[GGA-PBEsol] ordered Hf0.25Zr0.75O2 [I-42m, No. 121]: orientationally averaged electronic relative permittivity εr,∞ = 5.481, directionally averaged long-wavelength refractive index = 2.341, Δn (ne − no) = -0.121
[PET-OMAD-S (machine-learned potential)] CsTlClBr [P4mm, No. 99]: atomic volume = 39 Å3/atom
[GGA-PBE] ordered Mg0.5Zn0.5O [P4/mmm, No. 123]: computed lowest direct bandgap = 3.233 eV; vs measured: Mg0.5Zn0.5O (alloy, P63mc): band gap = 4.5 eV (film)
[GGA-PBE] HfSnSi2O8 [Imm2]: computed band gap = 2.9 eV
[r²SCAN] HCdOCl (11-20) [P63mc, No. 186], 7.3 Å thick layer: slab thickness d between the centres of the outermost atoms = 6.165 Å, minimum nearest-neighbour distance = 0.964 Å
[GGA-PBEsol] ReSTe (001) [F-43m, No. 216], 5.0 Å thick layer: E_surf = 0.7 J/m²
[GGA-PBE] strontium hafnate [P4/mbm, No. 127]: formation enthalpy = -3.3 eV per atom; vs measured: SrHfO3 (Pnma): formation enthalpy = -1784 kJ/mol (298 K, Kubaschewski's thermochemical tables)
[r²SCAN] ordered W0.5Mo0.5Si2 [Cmmm, No. 65], neutral Si(Mo), vs. pure elements, 48 atoms/cell: E_form = 6.3 eV
[GGA-PBE] Zr4Co4BiSb3 [P-43m, No. 215]: Δn (ne − no) = 0.000
[GGA-PBE] GaAl2AsP2 [Imm2, No. 44]: Hill shear modulus = 45.37 GPa, isotropic Young's modulus in the Voigt–Reuss–Hill (VRH) scheme = 113.4 GPa, E_mix (ref. GaAl2P3 and GaAl2As3, both Imm2) = 1.186 meV atom⁻¹
[GGA-PBEsol] tantala [Cmmm, No. 65]: lattice parameter a = 3.845 Å, unit cell dimension b = 13.01 Å, cell length c = 3.863 Å, mass density = 7.595 g/cm³, avg. NN distance rNN = 1.936 Å, average distance d_avg from Ta to the 6 nearest atoms = 1.989 Å; vs measured: Ta2O5 (β (orthorhombic)): density = 8.18 g/cm³ (296 K)
[LDA] Na5LiC6 (010) [Imm2, No. 44], 12.1 Å thick layer (remark: doubtful: it includes the strain energy of another functional's geometry): E_surf = 0.5 J/m²
[r²SCAN] ordered Ga0.2Al0.8P (100) [I-4m2, No. 119], 3.9 Å thick layer: ionization energy = 6.2 eV
[PET-OMat-S (machine-learned potential)] ordered In0.2Ga0.4Al0.4Sb [Cm, No. 8], neutral v(Sb) (next to 1 Ga and 3 In), vs. pure elements, 30 atoms/cell: E_form = 1.6 eV
[r²SCAN+D3(BJ)] copper (111), 8.4 Å thick layer (remark: doubtful: it includes the strain energy of another functional's geometry): E_surf = 2.0 J/m²; vs measured: Cu (Fm-3m): mean surface energy = 1.78 J/m²
[revTPSS] ordered Cd0.75Zn0.25Se0.25S0.75 [Pmm2, No. 25]: computed band gap = 1.2 eV